Calculations on FeCo in R$\bar{3}$m with PBE yield a maximum local spin moment of 2.750 Bohr magnetons. In the lab, FeCo (ordered CsCl type, Pm-3m) shows an ordered moment of 3.05 μB (for Fe, approximate).
Calculations on FeNiF$_4$ in Cmmm with PBE (remark: doubtful: the moment doesn't fit the electron count, so bands are partly filled on this k-mesh) yield a maximum local spin moment of 3.457 Bohr magnetons.
With r2SCAN, we obtain for the point defect $\mathrm{In_{Zn}}$ in ordered ZnTe$_{0.25}$Se$_{0.75}$ in P$\bar{4}$3m (1 in 16) a maximum local spin moment of 0.206 Bohr magnetons.
With PBEsol, we obtain for CuAl2O4 in Fd-3m a maximum local spin moment of 0.628 Bohr magnetons.
Calculations on Co$_3$ZnF$_8$ in P2/m with HSEsol yield a maximum local spin moment of 2.795 Bohr magnetons.
With r2SCAN, we obtain for PaS$_2$ in Fm$\bar{3}$m a maximum local spin moment of 0.884 Bohr magnetons.
Calculations on the point defect $\mathrm{Bi_{Mo}}$ (site 2 of 3) in ordered W$_{0.25}$Mo$_{0.75}$S$_2$ in Pmm2 (1 in 6) with HSE06 yield a maximum local spin moment of 0.341 Bohr magnetons.
Calculations on CrBr$_3$ in R$\bar{3}$ with rev-vdW-DF2 yield a maximum local spin moment of 2.905 Bohr magnetons. When it is measured, the ordered moment is 2.74 μB (for Cr, extrapolated to 0 K, by neutron diffraction, on a powder).
With PBEsol, we obtain for the (001) surface plane of ramsdellite MnO$_2$ (9.3 Å film) (remark: not the ground state) a maximum local spin moment of 2.803 Bohr magnetons.
With PBEsol, we obtain for B substituting for Si in Si2N2O in Cmc21 (1 in 12) a maximum local spin moment of 0.170 Bohr magnetons.
Calculations on a film with its surfaces parallel to the (100) planes of Fe$_4$Co (about 11 Å thick ({211} on the underlying cubic axes), with Ru for the outermost Fe) with PBEsol yield a maximum local spin moment of 2.554 Bohr magnetons.
With PBEsol, we obtain for the (001) surface plane of NaCl-type HoBi (6.3 Å film) a maximum local spin moment of 3.611 Bohr magnetons.
With RPBE, we obtain for MgMnTe$_2$ in P$\bar{4}$m2 a maximum local spin moment of 4.561 Bohr magnetons.
With PBEsol, we obtain for Al substituting for Si (6-fold site) in SnGe3Si2N8 in R3m (1 in 4) a maximum local spin moment of 0.070 Bohr magnetons.
Calculations on the point defect $\mathrm{As_{In}}^{0}$ in ordered In$_{0.5}$Ga$_{0.5}$As in P3m1 (36-atom cell) with PBE+D3 yield a maximum local spin moment of 0.000 Bohr magnetons.
Calculations on the point defect $\mathrm{Si_{As}}$ in paradamite (HZn$_2$AsO$_5$) (1 in 4) with r²SCAN+D4 yield a maximum local spin moment of 0.204 Bohr magnetons.